Simulation summary

| crystal | symmetry | case | functional | remark | result | observed |
|---|---|---|---|---|---|---|
| LiCdInTeSe2 | P1 | - | MACE-MPA-0 (machine-learned potential) | - | cell volume per atom 30.0 Å³/atom | - |
| MnCoNi2Al4 | #123 | - | PBEsol+DMFT | - | calculated bandgap energy 0.00 eV | - |
| ZrTiN | #31 | carbon dopant on a nitrogen site, 1 out of 8 | r²SCAN | - | substitution energy E_sub 1.92 eV | - |
| La6Sb3As2Te | #12 | neutral lanthanum-site vacancy (next to 3 As and 3 Sb), 36 atoms per supercell, pure elements as reference | r²SCAN | - | defect formation enthalpy ΔHf 5.03 eV | - |
| Ta4Mo5 | I4/mmm | - | MS0 | doubtful: it includes the strain energy of another functional's geometry | formation enthalpy -0.12 eV atom⁻¹ | - |
| zirconium diselenide (100) | #29 | 13.3 Å slab | HSE06@PBE | - | calculated bandgap energy 1.74 eV | bulk ZrSe2 (P-3m1): band gap 1.12 eV (single crystal, optical absorption) |
| SrYF5 | #15 | - | HSE | - | a 4.294 Å; cell length b 15.72 Å; unit cell dimension c 5.728 Å | - |
| NiAs-type ScTe | P63/mmc | - | LDA | - | density of states within about 0.4 eV of the Fermi energy 0.764 states/eV per atom | - |
| potassium manganese chloride (001) | #11 | 8.0 Å slab | HSE | not the ground state | CBM depth below vacuum 1.97 eV | - |
| ordered BaMg1.5Zn0.5 | #166 | indium dopant on a magnesium site, 1 out of 12 | r²SCAN | - | a 6.389 Å; unit cell dimension c 15.98 Å; doped-site bond distance d_avg, averaged over the 6 nearest neighbours 3.194 Å; relative change in mean atomic volume -0.974 % | - |
| TlCuS | #129 | free-standing 2D crystal, 2L | MVS | - | E_vac − E_VBM 3.52 eV | - |
| LaScGa6 | #123 | indium dopant on a gallium site (next to 8 Ga and 4 La), 1 out of 24 | HSE | - | density of states within about 0.4 eV of the Fermi energy 0.368 states/eV per atom | - |
| Ba6GaSb2 | #157 | neutral gallium-on-antimony antisite, 27 atoms per supercell, pure elements as reference | optPBE-vdW | doubtful: it includes the strain energy of another functional's geometry | defect formation enthalpy ΔHf 1.64 eV | - |
| SrAg5Al7 | #44 | - | r2SCAN+SOC | - | density of states within about 0.4 eV of the Fermi energy 0.234 states/eV per atom | - |
| Sn3Ge5Si4 | Cm | neutral Ge vacancy (site 3 of 5), 36-atom cell, from the pure elements | vdW-DF3-opt1 | doubtful: it includes the strain energy of another functional's geometry | defect formation enthalpy ΔHf 1.43 eV | - |
| LiInF3 (001) | #2 | 13.2 Å slab | GGA-PBEsol | - | surface energy 1.17 J/m2 | - |
| Y2PdAg | P4/mmm | neutral Y vacancy, 32-atom cell, from the pure elements | r2SCAN+SOC | doubtful: it includes the strain energy of another functional's geometry | defect formation enthalpy ΔHf 1.76 eV | - |
| In2Ga4Te3S3 | #8 | free-standing 2D crystal, 1-layer | r2SCAN+D3(BJ) | - | effective mass of electrons 0.29 mₑ | - |
| monoclinic sodium antimony disulfide (001) | - | 11.3 Å slab | GGA-PBEsol | - | CBM depth below vacuum 4.25 eV | - |
| CaLaRh4In2 | P-6m2 | (11-20) surface, 9.1 Å film | r²SCAN | - | density of states within about 0.2 eV of the Fermi energy 0.827 states/eV per atom | - |
| Hf6VSb2 | #157 | neutral vanadium-on-antimony antisite, supercell of 27 atoms | GGA-PBEsol | - | density of states within about 0.4 eV of the Fermi energy 0.893 states/eV per atom | - |
| LiNbO3-type ZnTiO3 | R3c | - | GGA-PBEsol | - | shear modulus (VRH average) 75.49 GPa; Young's modulus E in the Hill approximation 200.6 GPa; elastic stiffness constant C11 331.9 GPa; elastic stiffness constant C12 171.2 GPa; elastic stiffness constant C13 127.5 GPa; elastic stiffness constant C33 262.6 GPa | - |
| SrCa2YPt | P4/mmm | neutral Ca vacancy (site 2 of 2), 30-atom cell, from the pure elements | HSE | doubtful: it includes the strain energy of another functional's geometry | defect formation enthalpy ΔHf 1.25 eV | - |
| Hf4ZnInN2 | #187 | neutral hafnium-on-zinc antisite, 32 atoms per supercell, pure elements as reference | PET-OMat-S (machine-learned potential) | - | defect formation enthalpy ΔHf 0.64 eV | - |
| Zr4AlC3 | #194 | neutral carbon-site vacancy (site 2 of 2), 48 atoms per supercell, pure elements as reference | HSE | doubtful: it includes the strain energy of another functional's geometry | defect formation enthalpy ΔHf 2.62 eV | - |
| In2HgTe2 | #2 | lead dopant on an indium site (next to 2 Hg and 4 Te), 1 out of 12 | r²SCAN | - | a 4.308 Å; cell length b 6.243 Å; unit cell dimension c 11.68 Å; doped-site bond distance d_avg, averaged over the 6 nearest neighbours 3.163 Å; relative change in mean atomic volume 0.945 % | - |
| Sc2NiAl4Ge2 | #139 | - | HSE | - | calculated bandgap energy 0.00 eV | - |
| Mg3SnSe4 (100) | #121 | 12.3 Å slab | HSE | doubtful: it includes the strain energy of another functional's geometry | surface energy 0.72 J/m2 | - |
| Sr2Pd4Zn3Al | #115 | neutral zinc-site vacancy (5-fold site), 30 atoms per supercell, pure elements as reference | r2SCAN+rVV10 | - | defect formation enthalpy ΔHf 1.35 eV | - |
| Ta3Mo | - | thin (001)-oriented layer, ~11 Å thick ({332} of the parent cubic lattice), outermost Ta replaced by Hf | LDA | - | density of states within about 0.2 eV of the Fermi energy 1.000 states/eV per atom | - |
| MnCr2GeSe6 | #146 | neutral chromium-site vacancy (site 1 of 2), 30 atoms per supercell, pure elements as reference | LDA | doubtful: it includes the strain energy of another functional's geometry | defect formation enthalpy ΔHf 1.84 eV | - |
| LaRh3Ga2 | #191 | - | r2SCAN+SOC | - | density of states within about 0.4 eV of the Fermi energy 0.501 states/eV per atom | - |